DFT results

Experiment gives MgO (Fm-3m) at ambient pressure a Young's modulus of 294.7 GPa (ceramic, 298 K, sample density 3.506 g/cm3) and a C11 of 297.8 GPa (single crystal, 300 K). Experiment gives MgO (cubic, Fm-3m) at ambient pressure a C12 of 96.4 GPa (single crystal). Experiment gives MgO (rock salt, Fm-3m) at ambient pressure a shear modulus of 130.3 GPa (single crystal, 300 K, Brillouin light scattering with XRD). Experiment gives MgO (rocksalt (cubic periclase), Fm-3m) at ambient pressure a C44 of 155 GPa (single crystal, 300 K, Brillouin light scattering). At the PBEsol level, periclase (MgO) (at p = 6 GPa) shows a Voigt–Reuss–Hill shear modulus of 138.4 GPa, a modulus of elasticity (Hill average) of 331.2 GPa, an elastic stiffness constant C11 of 345.5 GPa, an elastic stiffness constant C12 of 99.90 GPa and an elastic stiffness constant C44 of 150.0 GPa. According to LDA, trigonal YAlN2 (No. 156) (ε_biax = +1% in the (0001) plane) has an average electron effective mass of 0.26 m₀. In the lab, ZnO (P63mc) shows a hole mass of 0.59 m_e (overall value). At the GLLB-SC level, zinc-blende ZnO shows a mh* (harmonic average over directions) of 0.574 m₀. At the revTPSS level, cubic In4SbN3 (No. 215) (remark: doubtful) shows an electronic density of states near the Fermi level (within about 0.4 eV) of 0.259 states/eV per atom. At the r2SCAN level, monoclinic Ba2AlGaSi2H2 (No. 8) (remark: doubtful: it includes the strain energy of another functional's geometry) shows a formation energy per atom of -0.51 eV atom⁻¹. At the PBE level, B2 RuAl shows an electronic density of states near the Fermi level (within about 0.2 eV) of 0.817 states/eV per atom and a ⟨vF⟩ of 5.408 10⁵ m/s. When LiF (Fm-3m) is measured, the volume is 8.17 Å³/atom (diffraction). According to PBEsol, rock-salt LiF has a volume of 8.0 Å³ per atom. According to revTPSS, tetragonal GaAl2BN4 (No. 121) (ε_biax = -0.8% in the (100) plane) has a volume of 9.3 Å³ per atom. According to LDA, cubic In3BN4 (No. 215) has a volume of 12.0 Å³ per atom. According to PBE, w-BN (P63mc) has a mh* (harmonic average over directions) of 0.698 m₀. At the LDA level, tetragonal ScInN2 (No. 123) (at p = 6 GPa) shows a volume of 11.2 Å³ per atom. According to PBEsol, cubic K3NaBr4 (No. 221) has a density ρ of 2.870 g/cm3, a mean nearest-neighbour distance of 3.216 Å, a unit cell dimension a of 6.432 Å, a Na–neighbour distance averaged over the 6 closest atoms of 3.216 Å and a K–neighbour distance averaged over the 6 closest atoms of 3.216 Å. At the AM05 level, trigonal AuPd2In (No. 164) (lattice fixed to that of AuAg2In) shows a calculated electronic band gap of 0.00 eV. At the PBEsol level, TaMo (Cmmm) (on the lattice of WMo) shows a ρ(300 K) of 4.4 μΩ·cm. At the r2SCAN level, tetragonal MgHgS2 (No. 115) (ε_biax = -2% in the (001) plane) shows a volume of 24.0 Å³ per atom. Experiment gives unstrained Pd (Fm-3m) a resistivity of 11 μΩ cm (bulk) and a resistivity of 10.8 μΩ cm (293 K). At the r2SCAN level, fcc Pd (ε_biax = +1.5% in the (001) plane) shows an ab-plane electron-phonon resistivity at 300 K of 9.730 μΩ·cm, a c-axis ρe-ph at 300 K of 10.20 μΩ·cm, an e-ph coupling constant of 0.415 and an electronic mean free path at T = 300 K of 7.413 nm.